First-principles data

PBE0 predicts that low-temperature GeS₂ in Fdd2, no. 43 (remark: it relaxed far from the starting structure) has a calculated least direct gap of 4.34 eV.

HSE06+D3 gives B2 H4 O4 in P2₁/c, no. 14 a calculated band gap of 6.27 eV.

r2SCAN0 gives Cs1 Er1 Te3 Zn1 in Cmcm, no. 63 (on the r2SCAN+rVV10 structure) (remark: 4f levels left out) a calculated least direct gap of 3.00 eV. As measured, it has a band gap of 2.12 eV (orthorhombic, approximate).

r2SCAN+U with independent particles and HSE06's gap, where absorption reaches 1 per μm predicts that Cu1 Gd2 O4 in I4/mmm, no. 139 (on the r2SCAN+U structure) (remark: by direct transitions alone, 0.98 eV above the indirect gap) has a calculated optical gap of 3.47 eV. Experimentally, it has an optical gap of 1.36 eV.

r2SCAN0 predicts that TbPO4 in I41/amd has a highest phonon at Γ with LO-TO splitting of 1227 cm⁻¹.

revPBE+D3 predicts that La2MgTiO6 in P21/c has a calculated band gap of 3.26 eV.

rVV10 gives anti-CdCl2-type Y₂C a lattice constant a of 3.625 Å and a lattice constant c of 18.290 Å. Measurements on it find a = 3.617, c = 17.96 Å (anti-CdCl2 type).

HSEsol predicts that alpha-Cr₂O₃ has an elastic constant C33 of 385 GPa, an elastic constant C44 of 170 GPa and an elastic constant C66 of 115 GPa. In the lab, it shows a C33 of 362 GPa (eskolaite, 298 K) and a C44 of 159 GPa (single crystal).

r2SCAN0 predicts that O4 Si1 Zr1 in I4₁/amd, no. 141 (remark: of the electrons alone, at long wavelengths) has a refractive index of 1.88 and a birefringence of 0.0497. Measurements on O4 Si1 Zr1 (I41/amd) find a refractive index of 1.93 (zircon, at 589 nm, single value listed) and a size of the birefringence of 0.055 (zircon, single crystal, visible).

PBEsol gives D022 VAl3 in I4/mmm a volume of 14.4 Å³ per atom.

PBEsol predicts that C15 NbCr₂ in Fd-3m, no. 227 has a volume of 13.5 Å³ per atom. In the lab, it shows a volume of 14.13 Å³/atom (diffraction).

rVV10 gives cubic diamond (C) a TO phonon at Γ of 1283 cm⁻¹ and a LO phonon at Γ of 1283 cm⁻¹. In experiments on it, the zone-centre TO phonon is 1332.5 cm⁻¹ (diamond, single crystal, Raman) and the zone-centre LO phonon is 1333 cm⁻¹ (diamond, 300 K).

r2SCAN+rVV10 with independent particles and HSE06's gap, where absorption reaches 1 per μm predicts that I4 Se1 Tl6 in P4/mnc, no. 128 (on the r2SCAN+rVV10 structure) has a calculated optical gap of 2.00 eV. When I4 Se1 Tl6 (P4/mnc) is measured, the band gap is 1.86 eV.

HSE06+D3 gives full-Heusler Ni2HfSn in Fm-3m a formation energy of -0.69 eV per atom.

revPBE+D3 predicts that cubic LaH₂ has a formation energy of -0.65 eV per atom. Experiment gives it a formation enthalpy of -208 kJ/mol (298 K).

HSE06+D3 predicts that Os in P6₃/mmc, no. 194 has a volume of 13.5 Å³ per atom. In the lab, Os (P63/mmc) shows a volume of 13.99 Å³/atom (diffraction).

r2SCAN+rVV10, corrected for spin-orbit coupling predicts that NaCl-type KI has a calculated band gap of 4.26 eV. As measured, it has a band gap of 6.2 eV (B1 (NaCl-type)).

HSEsol gives O1 S6 Sn2 Sr2 Zn1 in P-42₁m, no. 113 a formation energy of -1.36 eV per atom.

BLYP gives rock salt TmTe in Fm-3m, no. 225 (4f electrons in the valence) (remark: the same as without the splitting, since it is a metal in BLYP) a highest phonon at Γ with LO-TO splitting of 99.1 cm⁻¹. In the lab, TmTe (Fm-3m) shows a zone-centre LO phonon of 146 cm⁻¹ (IR reflectivity).

r2SCAN+D3 gives grossular (Ca₃Al₂Si₃O₁₂) a volume of 10.3 Å³ per atom. Experimentally, it has a volume of 9.80 Å³/atom (293 K, diffraction).

HSE06+D3 gives orthorhombic GdScO₃ a spin moment of Gd of 6.86 μB.

LAK predicts that CsPbI2Br in Pnma has a lattice constant a of 9.221 Å, a lattice constant b of 11.809 Å and a lattice constant c of 8.663 Å.

r2SCAN+rVV10 with independent particles and HSE06's gap, where absorption reaches 1 per μm gives CsSnI3 in Pnma (on the r2SCAN+rVV10 structure) (remark: it relaxed far from the starting structure) a calculated optical gap of 1.12 eV.

BLYP gives B11 Li6 O22 Rb5 in C2, no. 5 a volume of 13.2 Å³ per atom. When B11 Li6 O22 Rb5 (C2) is measured, the volume is 12.34 Å³/atom (153 K, diffraction).